DFT results

Q: What does HSE06 give for RuRh2Al3 (P4/mmm)?
A: The lowest q = 0 optical phonon frequency ν_opt (minus sign if imaginary) is 121.6 cm⁻¹.

Q: What does HSE06 give for trigonal In₃P₂As (P3̄m1, #164) (-1% uniaxial strain along [0001])?
A: The calculated electronic band gap is 0.0 eV.

Q: What does PET-MAD-S 1.6 (machine-learned potential) give for tetragonal SrLiSF (P4/nmm, #129)?
A: The elastic tensor component C44 is 36.76 GPa, the isotropic Poisson ratio (VRH) is 0.235, the polycrystalline P-wave velocity is 5.377 km/s, the transverse sound velocity vt of the polycrystalline aggregate is 3.163 km/s and the Debye temperature from elastic constants is 401.9 K.

Task: estimate the PBEsol result for orthorhombic K₂Pt₃Se₄ (Fmmm, #69) (remark: without LO-TO splitting).
Answer: top zone-centre optical mode 238 cm⁻¹

Q: What does r2SCAN give for monoclinic Na₃Ir₃SeS₅ (Cm, #8)?
A: The E_f is -0.8 eV/atom.

Task: estimate the HSE06+D3(BJ) result for monoclinic ordered VSeBr₀.₅Cl₀.₅ (Pm, #6) (remark: doubtful: the cell and its end members may not have kept one structure).
Answer: energy of mixing ΔE_mix (reference states: VSeBr and VSeCl, both in space group P21/m) 2.635 meV/atom

Task: estimate the r2SCAN result for tetragonal Ba₂In₂O₅ (barium indium oxide) (I4̄2m, #121).
Answer: harmonic average of the effective mass of holes over crystal directions 2.031 m0

Task: estimate the MS2 result for cubic IrAg₃ (Pm3̄m, #221).
Answer: E_f 0.4 eV/atom

Task: estimate the evGW0@r²SCAN result for scheelite-type scandium orthovanadate (+1.5% biaxial strain in the (001) plane).
Answer: calculated electronic band gap 4.5 eV
Experiment gives unstrained ScVO4 (I41/amd) an optical gap of 3.49 eV (77 K, lowest band of the luminescence excitation spectrum).

Q: What does HSE06+BSE give for BBr3 (P63/m) (at 4 GPa)?
A: The lowest direct exciton binding energy is 1.507 eV and the 589 nm refractive index with excitonic contributions included is 2.118.

Task: estimate the r2SCAN result for tetragonal Pt₃Zn (I4/mmm, #139).
Answer: atomic volume 15 Å^3/atom
When Pt3Zn (Pm-3m) is measured, the volume is 14.75 Å³/atom (diffraction).

Task: estimate the rev-vdW-DF2 result for ScPdAg (I4mm) (on the lattice of ScAuAg).
Answer: density of states within about 0.2 eV of the Fermi energy 0.612 states/eV per atom and mean Fermi speed 4.147 10⁵ m/s

Q: What does PET-OMAD-S (machine-learned potential) give for tetragonal Ta₂NbRu (P4/mmm, #123) (-2.25% biaxial strain in the (100) plane)?
A: The lowest q = 0 optical phonon frequency ν_opt (minus sign if imaginary) is 117.7 cm⁻¹.

Q: What does optPBE-vdW give for orthorhombic ordered Cd₀.₅Zn₀.₅S₀.₅Se₀.₅ (Pmm2, #25) (+2.4% biaxial strain in the (001) plane, other dimensions held)?
A: The energy difference ΔE with respect to the unstrained lattice is 8.810 meV/atom and the average in-plane stress (tensile positive) is 2.475 GPa.

Q: What does HSE06 give for trigonal La₃Mg₂Ga (P3̄m1, #164) (on the lattice of La3In2Ga)?
A: The density of states within about 0.2 eV of the Fermi energy is 0.824 states/eV per atom.

Q: What does LDA give for Ga3Al2N3As2 (R3m)?
A: The calculated electronic band gap is 0.0 eV.